Calculated properties

HSE06 run on cubic perovskite lanthanum aluminum oxide, P = 3 GPa finished: calculated minimum direct band gap = 5.093 eV; vs experimental value: LaAlO3 (R-3c) at ambient pressure: band gap 5.6 eV (single crystal, optical measurement)
r²SCANh run on DyTaO4 (P2/c), -3% uniaxial strain along [010], other dimensions held (remark: not the ground state) finished: net magnetization = 0.83 μB/atom